Simulation summary

MnFe6Ge6 (space group #191), uniaxial strain ε = -1% along [11-20] / PBEsol+DMFT / largest lasting moment of a d shell in the paramagnet: 3.636 μB / largest instantaneous moment of a d shell: 3.762 μB
CuSb2PtO6 (space group R3) / MACE-MPA-0 (machine-learned potential) / volume: 14.2 Å³/atom
Sc2GaF9 (space group #164), uniaxial strain ε = -1.2% along [0001] / DFT-r2SCAN / volume: 15.4 Å³/atom
MnCoSn2 (space group P6/mmm), spins up-up-down / PBEsol+SOC (remark: doubtful) / energy relative to the parallel start: 106.5 meV per Mn atom
Co2AgAl4 (space group #166), nonmagnetic calculation / DFT-PBEsol / lattice constant a: 2.780 Å / lattice constant c: 43.02 Å / density: 5.771 g/cm³ / mean distance to the nearest neighbour: 2.474 Å
Sc2NiVO6 (space group #146) / DFT-r2SCAN / volume: 10.6 Å³/atom
C18H4F4N4Te4 (space group #2) / DFT (LDA) (remark: doubtful: it includes the strain energy of another functional's geometry) / formation energy: 0.08 eV/atom
ordered Sr0.75Ca0.25O (space group #221) / HSE03 / volume: 16.5 Å³/atom
Ga5Al2P4Sb3 (space group #160), biaxially strained by +1.2% in the (10-10) plane / DFT-r2SCAN / strain normal to the (10-10) plane: -0.745 %
BeCu2PbSe4 (space group Aem2) / MACE-MPA-0 (machine-learned potential) / formation energy: -0.34 eV/atom
Ta3Ru3Ga2 (space group #160) / optB88-vdW / density of states within about 0.2 eV of the Fermi level: 0.666 states/eV per atom
Bi2RuFeO6 (space group P4/mmm), at 5 GPa / DFT-r2SCAN / density of states within about 0.2 eV of the Fermi level: 0.230 states/eV per atom / spin polarisation near the Fermi level: -64.62 % / largest spin moment on one atom: 3.989 μB
La2AlLuO6 (space group #6), uniaxial strain ε = -1% along [001] / DFT-r2SCAN / calculated smallest direct gap: 3.964 eV
Y4C3 (space group #220), under 3 GPa / PET-OMat-S (machine-learned potential) / volume: 17.0 Å³/atom
Sc6Al2O (space group #225) / DFT-PBEsol / volume: 18.6 Å³/atom
orthorhombic tridymite (silicon dioxide) (space group #20), uniaxial strain ε = +1% along [100] / Tersoff (force field) / volume: 15.8 Å³/atom [experiment: unstrained SiO2 (C2221): volume 15.08 Å³/atom (diffraction)]